- In5AlSb6 (Pmm2), Sn substituting for Sb (site 2 of 4), 1 in 12: SCAN calculated HOMO-LUMO energy gap ΔEHL 0.000 eV
- LaBi2O4Cl (P4/mmm), neutral O interstitial, 32-atom cell: GGA-PBEsol (remark: doubtful: the moment doesn't fit the electron count, so bands are partly filled on this k-mesh) calculated max. energy gap near EF 1.314 eV, calculated HOMO-LUMO energy gap ΔEHL 0.000 eV; vs observed: undoped LaBi2O4Cl (P21/c): band gap 2.79 eV (powder, optical absorption edge)
- rhombohedral In2O3 (indium oxide) (#160), Pb atom occupying an In lattice site (Pb_In) (5-fold site), 1 in 14: r²SCAN energy of substitution 2.59 eV
- orthorhombic SnSiO4(010) (#65), 13.0 Å film: HSE06@PBE calculated smallest direct gap 3.128 eV
- Sn5ZnO6 (Pm), sheet, 1 layer: r²SCAN+D3(BJ) average nearest-neighbor distance 2.120 Å, separation of the outermost nuclei along the surface normal 2.480 Å, cell parameter a 3.947 Å, b-axis lattice constant 10.92 Å
- Ga2Al2PAs3 (P3m1), neutral As vacancy (next to 1 Al and 3 Ga), 32-atom cell: GGA-PBE (remark: doubtful: the moment doesn't fit the electron count, so bands are partly filled on this k-mesh) net spin magnetic moment per cell 0.558 μ_B, largest atomic spin magnetic moment 0.052 μ_B
- trigonal GaAlSb2(11-20) (#156), 6.5 Å film: GGA-PBE calculated band gap Eg 0.40 eV
- CoMn (R-3m), (10-10) surface, 5.6 Å film: GGA-PBE (remark: doubtful: it includes the strain energy of another functional's geometry) surface energy 3.24 J m⁻²